First-principles data

LDA run on ordered Sn0.25Si0.75C (P-43m), -3.6% [111] uniaxial strain finished: frequency of the lowest Γ-point optical mode (negative values denote imaginary frequencies) = 222.0 1/cm, ⟨ε∞⟩ = 7.859, directionally averaged long-wavelength refractive index = 2.804
LDA run on ZnCl2 (zinc chloride) (P4_2/nmc) finished: calculated minimum direct band gap = 3.465 eV
HSE run on MgTe (magnesium telluride) (F-43m) finished: calculated bandgap = 3.19 eV [experiment: band gap 3.5 eV (quoted in the Experimental column of Table 1)]
GGA-PBE run on intermetallic SrZrNi2Ga2 (Imm2), under 0.5 GPa pressure finished: unit cell dimension a = 3.895 Å, lattice constant b = 8.023 Å, c = 7.328 Å, D_calc = 6.319 g/cm³, average distance from each atom to its closest neighbor = 2.592 Å
LDA run on Al4In4Sb5As3 (P3m1) finished: atomic volume = 29.0 Å^3/atom
GGA-PBE run on Ta2NbC3 (P-3m1), at 1.5 GPa finished: unit cell dimension a = 3.164 Å, c = 7.745 Å, D_calc = 12.14 g/cm³, average distance from each atom to its closest neighbor = 2.229 Å, minimum first-shell distance around Nb = 2.246 Å, d_max from Nb to its first coordination shell = 2.246 Å
optB88-vdW run on intermetallic LaSc (P4/mmm), (001) plane strained biaxially by -2% finished: frequency of the lowest Γ-point optical mode (negative values denote imaginary frequencies) = 142.3 1/cm
GW (G0W0@PBEsol) run on HgCl2 (R-3m) finished: calculated minimum direct band gap = 3.468 eV [experiment: HgCl2 (Pnma): optical gap 4.45 eV (300 K, optical absorption edge)]
PBE0 run on Li3Bi (P63/mmc), -0.8% uniaxial strain along [0001] finished: calculated minimum direct band gap = 2.138 eV
r2SCAN+D3(BJ) run on AuScNI (R3m) finished: formation energy from the elements = -0.66 eV per atom
HSE06@PBE run on ordered Ge0.5Si0.5C (P-6m2) finished: calculated minimum direct band gap = 2.321 eV
GGA-PBE run on ZrGeTi2O8 (P3), under 8 GPa pressure finished: calculated minimum direct band gap = 4.496 eV
PBE0@PBE run on ordered Hg0.5Zn0.5S (P3m1), under 3 GPa pressure finished: calculated bandgap = 1.99 eV
GGA-PBEsol run on ErNi2Si2 (I4/mmm) finished: average DOS within approximately ±0.2 eV of the Fermi level = 1.474 states/eV per atom, DOS spin polarization near EF = -54.34 %, max. atomic spin moment ms = 2.585 Bohr magnetons
LDA (VWN) run on B27 TiSi, under 2 GPa pressure finished: average DOS within approximately ±0.2 eV of the Fermi level = 0.313 states/eV per atom
rev-vdW-DF2 run on NbAsI (P-6m2), constrained to the NbPI lattice finished: average DOS within approximately ±0.2 eV of the Fermi level = 1.218 states/eV per atom
LDA run on In4AsN3 (Cm) finished: calculated bandgap = 0.00 eV
GGA-PBEsol run on intermetallic CoRhPt2Cu2 (Pmm2) finished: average DOS within approximately ±0.2 eV of the Fermi level = 1.172 states/eV per atom, DOS spin polarization near EF = -35.98 %, max. atomic spin moment ms = 1.866 Bohr magnetons
GGA-PBE run on KBiSn2O6 (potassium bismuth tin oxide) (Fm-3m) finished: atomic volume = 13.7 Å^3/atom
HSE run on intermetallic CuTa (Pm-3m) finished: calculated bandgap = 0.00 eV
r²SCAN run on intermetallic PtCu2Al3 (P4/mmm), shear strain of +3.38% between the [001] and [100] directions finished: average DOS within approximately ±0.2 eV of the Fermi level = 0.248 states/eV per atom, strain energy = 4.868 meV per atom, shear stress component = 3.433 GPa
MS2 run on InGaPSb (Pmm2), (100) plane strained biaxially by -2.4% (remark: doubtful: so small a gap may close between the k-points) finished: calculated bandgap = 0.07 eV
SevenNet-0 (machine-learned potential) run on intermetallic TiNbCu2 (P4mm) finished: formation energy from the elements = -0.07 eV per atom
MACE-MPA-0 (machine-learned potential) run on TiSnSi2O8 (P3), under 1.5 GPa pressure finished: atomic volume = 18.7 Å^3/atom